Computed values

- lithium manganese aluminum oxide LiMn3AlO8 in R-3m: hybrid DFT (HSE06) net magnetization 0.00 μ_B/atom
- copper niobium oxide Cu2NbO3 in Pc: DFT (r2SCAN) (remark: the magnetic order is undecided) largest atomic magnetic moment 0.65 μB, magnetisation μ_0M 0.05 T, absolute value of the spin polarization at E_F 57 %, E(lowest non-FM order) − E(FM) 1 meV per magnetic atom
- lead tin telluride Pb3SnTe4 in P4/mmm: G0W0@HSE06 with spin-orbit coupling signed inversion gap at the G0W0 level (negative when bands are inverted) -0.01 eV, G0W0 class margin 0.01 eV, lasting inversion energy E_inv at the G_0W_0 level 0.00 eV
- Fe-Pt-Cu compound FePt2Cu in P4/mmm, (1 0 3)-oriented surface: DFT (r2SCAN) surface formation energy 1.95 J m-2
- platinum gold iridium oxide Pt2Au2IrO5 in Pm: DFT (r2SCAN) formation enthalpy -0.53 eV atom⁻¹
- cesium thallium iodide Cs3TlI4 in R-3m: r2SCAN+rVV10 formation enthalpy -1.49 eV atom⁻¹
- W-Co-Pd compound WCo4Pd5 in Cmmm, double counting: fixed, bands: r2scan, kelvin: 600: r2SCAN+DMFT at 600 K with a fixed double counting, paramagnetic E_g (DMFT, paramagnetic) 0.0 eV
- NaCaOsReO6 in P21: hybrid DFT (HSE06) net magnetization 0.00 μ_B/atom
- tungsten dinitride in Pn-3m: DFT (r2SCAN) formation enthalpy -0.13 eV atom⁻¹
- CsMn2SbBr2 in P63/mmc: DFT (r2SCAN) formation enthalpy -0.95 eV atom⁻¹
- yttrium cobalt carbide YCoC in P4/mmm: DFT (r2SCAN) largest atomic magnetic moment 1.27 μB, magnetisation μ_0M 0.00 T, absolute value of the spin polarization at E_F 0.00 %, E(lowest non-FM order) − E(FM) -56 meV per magnetic atom
- Ba2Ge in P4/nmm: G0W0@HSE06 with spin-orbit coupling signed inversion gap at the G0W0 level (negative when bands are inverted) 0.19 eV, G0W0 class margin 0.19 eV
- AgAsSe3 in P21/c: r2SCAN+rVV10 average volume per atom 24.1 Å³/atom
- Cd2AsSe4F in P21: r2SCAN+rVV10 theoretical energy band gap 0.90 eV
- cubic CoSe2 in Pa-3: vdW-DF-cx average volume per atom 16.0 Å³/atom [measured: volume = 16.76 Å³/atom (diffraction)]
- Sr2Mg3ZnP4 in Pm: LAK net magnetization 0.00 μ_B/atom
- Zn3TeO4Se2 in P4mm: r2SCAN+rVV10 formation enthalpy -0.91 eV atom⁻¹
- yttrium iron gallium germanide YFe2GaGe in I4mm: revTPSS largest atomic magnetic moment 1.93 μB, magnetisation μ_0M 0.00 T, absolute value of the spin polarization at E_F 0.00 %, E(lowest non-FM order) − E(FM) -22 meV per magnetic atom
- Na9Li4Fe3Zr3Ti5O27 in P1: hybrid DFT (HSE06) theoretical energy band gap 3.72 eV
- tantalum manganese carbide Ta12Mn12C5 in Imm2: DFT (r2SCAN) shear modulus μ 130 GPa, E-modulus 308 GPa
- strontium manganese platinum telluride SrMn2PtTe6 in C2/m: DFT (r2SCAN) average volume per atom 32.6 Å³/atom
- Ti2Co2NiCuIn2 in P-4m2: DFT-PBEsol average volume per atom 13.8 Å³/atom
- half-Heusler LiInGe: DFT (r2SCAN) average volume per atom 21.0 Å³/atom
- GeS in P63mc: the relaxation of a second structure type (r2SCAN) DFT bandgap shift ΔE_g on going to the rocksalt phase -2.12 eV, volume change on transformation to the rock-salt structure -32.7 %